Calculated properties

| Compound | Space group | System | Theory | Remark | Result | expt. |
|---|---|---|---|---|---|---|
| distrontium cuprate (Sr$_2$CuO$_3$) | Immm, #71 | - | DFT (PBEsol) | - | volume 14.2 Å³/atom | volume = 14.54 Å³/atom (diffraction) |
| RuCuAl4 | P4/nbm | (101) surface, 11.7 Å film | rev-vdW-DF2 | - | work function 4.80 eV | - |
| 3R-CuScO$_2$ | - | As substituting for O ($\mathrm{As_{O}}$), 3.85% As | LC-ωPBE | doubtful | calculated widest gap near the Fermi level 6.019 eV | undoped CuScO2 (3-layer polytype, R-3m): optical gap = 3.88 eV (powder, UV-vis absorption spectra) |
| (11$\bar{2}$0)-oriented Ca$_4$N$_2$BrI surface | R$\bar{3}$m, #166 | 3.7 Å film | DFT (PBEsol) | - | calculated smallest direct gap 1.297 eV | - |
| Al$_2$Co$_3$Mo$_3$ | R32, #155 | Si substituting for Al ($\mathrm{Si_{Al}}$), 1 in 8 | DFT (r2SCAN) | - | substitution energy 0.15 eV | - |
| In$_3$YN$_4$ | Pm$\bar{3}$m, #221 | neutral Y vacancy defect ($\mathrm{Vac_{Y}}$), 32-atom cell, from the pure elements | DFT (LDA) | doubtful: it includes the strain energy of another functional's geometry | formation energy 10.15 eV | - |
| InGaSTe | - | neutral Te-on-S antisite in a sheet, 36-atom cell | r2SCAN+D4 | doubtful | ionization potential 6.18 eV | - |
| AlSCl | - | neutral Al vacancy in a sheet, 36-atom cell | DFT (r2SCAN) | - | height between the outermost atoms 3.207 Å; mean outward shift of the defect site's first shell of neighbours -0.258 Å; largest shift of a host atom 1.496 Å | - |
| In$_4$P$_3$Sb | P1, #1 | Sn substituting for Sb ($\mathrm{Sn_{Sb}}$), 1 in 4 | DFT (r2SCAN) | doubtful: the moment doesn't fit the electron count, so bands are partly filled on this k-mesh | calculated gap between filled and empty levels 0.000 eV | - |
| Ru$_3$Co$_2$MnCa$_3$P$_6$ | F222, #22 | - | PET-OMat-S (machine-learned potential) | - | transverse speed of sound in a polycrystal 3.485 km/s; elastic Debye temperature 458.2 K | - |
| NiCrGe | Cmcm, #63 | neutral Ni antisite on the Cr site ($\mathrm{Ni_{Cr}}$), 24-atom cell | DFT (PBEsol) | - | mean outward shift of the defect site's first shell of neighbours -0.005 Å; largest shift of a host atom 0.057 Å | - |
| CoIrTi$_4$ | P4/mmm, #123 | - | PBEsol+DMFT | - | largest lasting moment of a d shell in the paramagnet 0.296 μB; largest instantaneous moment of a d shell 1.647 μB | - |
| (11$\bar{2}$0)-oriented Cu$_3$Ni$_2$Ru$_2$ surface | R3m, #160 | 3.9 Å film | hybrid DFT (HSE06) | doubtful | work function 4.14 eV | - |
| IrNb$_3$ | Pm$\bar{3}$n, #223 | Lu substituting for Ir ($\mathrm{Lu_{Ir}}$), 6.25% Lu | DFT (r2SCAN) | - | density of states within about 0.4 eV of the Fermi level 0.682 states/eV per atom | - |
| V$_2$CAs$_2$ | R$\bar{3}$m, #166 | two-dimensional (2D) nanosheet, 2 layers | rVV10 | - | cleavage energy 0.48 J/m2 | - |
| (10$\bar{1}$0)-oriented Ag$_3$LaSb$_2$ surface | P$\bar{3}$m1, #164 | 8.0 Å film | PBEsol+D3 | doubtful: it includes the strain energy of another functional's geometry | surface energy 1.35 J/m2 | - |
| AgAuPdSc | I$\bar{4}$m2, #119 | - | PET-MAD-S 1.6 (machine-learned potential) | doubtful: it relaxed to a cell whose proportions differ from the given one's by over 8% | volume 17.1 Å³/atom | - |
| RuO2 | P42/mnm | Er substituting for Ru, 1 in 8 | DFT (PBEsol) | - | substitution energy -4.99 eV | - |
| (110)-oriented Cu$_4$ScY$_5$ surface | P4/mmm, #123 | 4.8 Å film | DFT (r2SCAN) | - | density of states within about 0.2 eV of the Fermi level 1.054 states/eV per atom | - |
| ZrMg$_2$O$_4$ | Fd$\bar{3}$m, #227 | neutral Mg antisite on the Zr site ($\mathrm{Mg_{Zr}}$), 28-atom cell | r2SCAN0 | - | calculated widest gap near the Fermi level 4.454 eV; calculated gap between filled and empty levels 1.766 eV; net spin moment of the cell 2 μB; largest spin moment on one atom 0.465 μB | - |
| Ni2Se3S | - | neutral Se-on-Ni antisite (next to 2 S and 4 Se) in a sheet, 36-atom cell, from the pure elements | DFT (r2SCAN) | - | formation energy 1.98 eV | - |
| Ba$_2$Sb$_2$AsP$_3$ | P1, #1 | - | MACE-MPA-0 (machine-learned potential) | - | transverse speed of sound in a polycrystal 1.747 km/s; elastic Debye temperature 188.9 K | - |
| (010)-oriented AgPdS$_4$ surface | P2/c, #13 | 3.9 Å film | DFT (r2SCAN) | - | density of states within about 0.2 eV of the Fermi level 0.387 states/eV per atom | - |
| platinum (Pt) | Fm$\bar{3}$m, #225 | Mg substitutional ($\mathrm{Mg_{Pt}}$), 1 in 27 | PET-OMAD-S (machine-learned potential) | - | substitution energy -2.49 eV | - |